Within r2SCAN, PbZrO3 (P21/m) is found to have a static dielectric constant of 34.9. Measurements on PbZrO3 (Pbam) find a static permittivity of 55 (polycrystal, 98% dense, 10 K, infrared reflectivity fit and submillimetre transmission).

CuAgB₂S₄ (I4̄) was studied in r²SCAN+D4, where its static dielectric constant equals 9.2.

Within r2SCAN, 4H-zinc sulfide (P6₃mc) ([11̄00]–[112̄0] shear strain: +2.25%) is found to have a static dielectric constant of 8.5. Experiment gives unstrained ZnS (zincblende, F-43m) a static permittivity of 8.1.

silver zinc phosphate (I4̄) (biaxial ε_∥ = -1.6%, (001) plane) was studied in r2SCAN, where its static dielectric constant equals 6.6.

Within r2SCAN, cadmium hafnate (Cmcm) is found to have a static dielectric constant of 29.0.

Within PBEsol, ordered Mg₀.₅Zn₀.₅InF₃ (Fm3̄m) is found to have a static dielectric constant of 78.3.

Cs₃KRb₂Au₃I₃ (Cm) was studied in r²SCAN+D3(BJ), where its static dielectric constant equals 5.3.

Mg4NbPN6 (Cm) was studied in PBEsol, where its static dielectric constant equals 10.1.

PbMg₂SeTe₂ (Cm) was studied in r2SCAN, where its static dielectric constant equals 9.1.

KHCl₂ (R3̄m) (with the lattice vectors of TlHCl₂) was studied in r2SCAN, where its static dielectric constant equals 15.1.

Al₄InP₃Se₃ (Pmm2) (with the lattice vectors of Al₄GaP₃Se₃) was studied in r²SCAN+D3(BJ)-ATM, where its static dielectric constant equals 9.1.

CsK₂Al₃Bi₃H₃ (R3) was studied in PBEsol (remark: doubtful), where its static dielectric constant equals 13.4.